Computed values

r2SCAN run on BaSc₃₁S₃₂ [P4/mmm] finished: volume = 18.1 Å³ per atom
r2SCAN+D4 run on SbTe₅ [C222₁] finished: formation energy = -0.01 eV per atom
r2SCAN run on YCu [Cmcm] finished: bulk modulus = 70 GPa [experimental value: YCu (Pm-3m): bulk modulus = 70.1 GPa (single crystal, from measured single-crystal elastic constants)]
the study of a defect (r2SCAN+rVV10, along one configuration coordinate) run on Mg₃In₄Se₉ [C2], As_{Se} finished: room-temperature width of the acceptor's emission band = 0.37 eV, defect's Huang-Rhys factor = 23.6
r2SCAN+rVV10 run on Be₄PoTe₃ [Pmn2₁] finished: volume = 23.0 Å³ per atom
r2SCAN run on ε-bismuth trioxide finished: shear modulus = 26 GPa, Young's modulus = 59 GPa [experimental value: Bi2O3 (β (tetragonal)): Young's modulus = 90 GPa (490 nm film on fused quartz, (021) oriented, nanoindentation)]
r2SCAN+rVV10 run on CuInI₂ (110) surface [I4̄2d] finished: surface energy = 0.18 J/m²
r2SCAN run on MgBe₂F₆ [P4₃2₁2] finished: net magnetic moment = 0.00 μB per atom